DFT results

With AM05, we obtain for tetragonal BeZn2CdTe4 [P-42m, #111] a mean electron mass of 0.12 m_e. As measured, MnGa4 (Im-3m) has an ordered moment of 0.8 μB (for Mn, at 1.5 K, by neutron powder diffraction, on a polycrystal). With DFT (LDA), we obtain for cubic MnGa4 [Im-3m, #229] a density of states within about 0.4 eV of the Fermi level of 0.526 states/eV per atom and a largest spin moment on one atom of 0.781 μB. With DFT-r2SCAN, we obtain for tetragonal ScPt2Cd [I-4m2, #119] a resistivity from phonons at 300 K (in the basal plane) of 9.479 μΩ cm, a resistivity from phonons at 300 K (along c) of 11.55 μΩ cm, an electron-phonon coupling constant λ of 0.189 and an electrons' mean free path at 300 K of 17.84 nm. With SevenNet-0 (machine-learned potential), we obtain for tetragonal Hg2SnGeP4 [I-4, #82] an energy of formation of 0.03 eV/atom. With DFT-HSE06, we obtain for cubic MgLu3N [Pm-3m, #221] a density of states within about 0.2 eV of the Fermi level of 0.549 states/eV per atom. With PET-OMat-S (machine-learned potential), we obtain for Mn3Co [Pm-3m] a volume of 11.1 Å³/atom. With DFT-PBEsol, we obtain for full-Heusler ScCo2Sn (at 5 GPa) (remark: without LO-TO splitting) a top optical phonon of 279 cm-1. With DFT-r2SCAN, we obtain for monoclinic Sc2InGa2N5 [C2/m, #12] a highest zone-centre vibration of the computed cell of 671.1 cm⁻¹. With Tersoff (force field), we obtain for beta-beryllium monoxide (+2% biaxial strain in the (110) plane) an energy relative to the unstrained cell of 7.735 meV/atom and a mean in-plane stress, positive in tension of 7.262 GPa. With DD-r²SCANH, we obtain for tetragonal NaClF [I4/mmm, #139] a theoretical smallest direct gap of 6.091 eV. Calculations on orthorhombic Mn6Ga2SnSi3 [Cmmm, #65] with MACE-MPA-0 (machine-learned potential) yield a bulk modulus of 108 GPa. With DFT-PBEsol, we obtain for cubic IrRhZnSn [F-43m, #216] (on the lattice of IrRhZnGa) a density of states within about 0.2 eV of the Fermi level of 0.471 states/eV per atom, a mean Fermi velocity of 4.256 10⁵ m/s, a Drude plasma energy (mean over directions) of 5.365 eV and a resistivity times mean free path, ρλ (mean over directions) of 13.39 10⁻¹⁶ Ω m². Calculations on Ni2Ge3O8 [C2/m] with DFT-r2SCAN yield a volume of 10.2 Å³/atom. With DFT-PBEsol, we obtain for Sc6AlGaSi4 [C2/m] (+1.6% biaxial strain in the (001) plane) a lowest optical phonon at the zone centre (negative if imaginary) of 92.18 cm⁻¹. With DFT-PBEsol, we obtain for tetragonal BaAcGaO4 [I4mm, #107] an elastic Debye temperature of 375.2 K. With MACE-MPA-0 (machine-learned potential), we obtain for BaCd2Ge2 [I4/mmm] an energy of formation of -0.37 eV/atom. With DFT-PBEsol, we obtain for cubic Ni3PdZn4As4 [P-43m, #215] an energy of formation of -0.26 eV/atom. Calculations on YAuP2 [I-4m2] (on the lattice of YNiP2) with DFT-HSE06 yield a density of states within about 0.2 eV of the Fermi level of 0.174 states/eV per atom and a mean Fermi velocity of 7.089 10⁵ m/s. With PET-OMat-S (machine-learned potential), we obtain for cubic HfTiMoZn [F-43m, #216] a volume of 17.1 Å³/atom. Calculations on monoclinic Al2In2NP2As [Pm, #6] with TPSSh yield a volume of 20.6 Å³/atom. Calculations on orthorhombic BaGa2Se2Te2 [Cccm, #66] with DFT-PBEsol yield an elastic Debye temperature of 181.1 K. Calculations on MgHfSe3 [R-3] with DFT-r2SCAN yield a lowest optical phonon at the zone centre (negative if imaginary) of 62.61 cm⁻¹, a mean electronic relative permittivity of 8.035, a long-wavelength refractive index (mean over directions) of 2.834 and a birefringence (extraordinary less ordinary index) of -0.134. Calculations on triclinic K6B2AsP3 [P1, #1] with HISS (remark: doubtful: it includes the strain energy of another functional's geometry) yield an energy of mixing from K3BP2 and K3BAs2 in the C2/c structure of 0.175 meV/atom. With DFT-r2SCAN, we obtain for orthorhombic MgSn2S2Se [Immm, #71] (remark: without LO-TO splitting) a top optical phonon of 213 cm-1.